- monoclinic Sc2Ge2O7 (C2/c): r²SCAN static dielectric constant 18.2
- triclinic CsK2As7P4 (P-1): HSE06 with spin-orbit coupling calculated band gap 2.16 eV
- orthorhombic LaNiH3 (lanthanum nickel hydride) (Cmcm): r²SCAN density 5.96 g/cm³, energy above competing phases 55 meV/atom, cohesive energy 3.62 eV/atom, states at Fermi level 0.15 per eV per atom
- cubic In2Ge2O7: HSE net magnetic moment 0.00 μB per atom
- orthorhombic RbLu2F7 (rubidium lutetium fluoride) (Cmmm): r²SCAN net magnetic moment 0.00 μB per atom
- rhombohedral K4BaP2 (potassium barium phosphide) (R-3m): r²SCAN density 2.55 g/cm³, energy above competing phases 80 meV/atom, cohesive energy 2.25 eV/atom
- monoclinic Ca3V2O8 (calcium vanadium oxide) (C2/m): HSE calculated band gap 5.09 eV [measured: Ca3V2O8 (R3c): optical gap = 3.5 eV (fundamental absorption boundary, optical absorption)]
- orthorhombic NbS2Cl2 (Cmce): r2SCAN+rVV10 volume 21.8 Å³ per atom [measured: NbS2Cl2 (C2/m): volume = 21.90 Å³/atom (diffraction)]
- tetragonal CaCdPb2 intermetallic (P4/mmm): GGA-PBEsol net magnetic moment 0.00 μB per atom
- monoclinic CaGa2SiO6 (C2): PBEsol's bands and phonons, by Fröhlich's formula Fröhlich coupling α of the more strongly coupled carrier 5.9
- CaCuP (P63/mmc): DD-r2SCANH with spin-orbit coupling excess of the least direct gap over the band gap by DD-r2SCANH 1.00 eV
- ZrTe2Se (P21/m): r2SCAN+rVV10 volume 28.0 Å³ per atom
- tetragonal CaZnGeO4 (I-4): r²SCAN formation energy -2.19 eV per atom
- Li3SrCuN2 (I41md): r²SCAN calculated band gap 0.53 eV
- rhombohedral MgMnI4 (magnesium manganese iodide) (R-3m): r2SCAN+rVV10 electrons' least distance to the next band, among the states near their edge 0.22 eV, holes' least distance to the next band, among the states near their edge 0.01 eV
- orthorhombic NbRuAs (niobium ruthenium arsenide) (Ima2): r²SCAN density 9.71 g/cm³, energy above competing phases 130 meV/atom, cohesive energy 5.67 eV/atom, states at Fermi level 0.63 per eV per atom
- trigonal CaMg2N2 (calcium magnesium nitride) (P-3m1): r²SCAN calculated Kane energy of the transition across the least direct gap 4.04 eV
- monoclinic Cs3Sc3Zr2S10 (cesium scandium zirconium sulfide) (Cm): r2SCAN+rVV10 lowest optical vibration at Γ 41 cm⁻¹, highest vibration at Γ, with the longitudinal shift 376 cm⁻¹
- trigonal Bi2Sn2Te5 (bismuth tin telluride) (P-3m1): HSE calculated least direct gap 0.81 eV
- BaVO2(PO4) (C2): at 0 K, r2SCAN largest clamped Pockels coefficient r 9.55 pm/V, clamped n³r in the best direction 53.6 pm/V, largest clamped n³r over the permittivity along the field 5.45 pm/V
- cubic Cs2Sn2S5 (cesium tin sulfide) (P-43m), gap: G0W0, wavelength: 589, thickness: 500: an independent-particle absorption spectrum (r2SCAN+rVV10, shifted to G0W0's gap) calculated height of the onset of absorption above the band gap 0.19 eV, refractive index at 589 nm 1.93, birefringence at 589 nm 0.000
- 211 MAX phase Ti2AlC: GGA-PBEsol formation energy -0.75 eV per atom
- cubic LiMg2Tl intermetallic (Fm-3m): r²SCAN density 5.24 g/cm³, energy above competing phases 13 meV/atom, cohesive energy 1.92 eV/atom, states at Fermi level 0.23 per eV per atom
- Chevrel phase HoMo6S8: r2SCAN+rVV10, from the Fermi surface mean plasma frequency 1.54 eV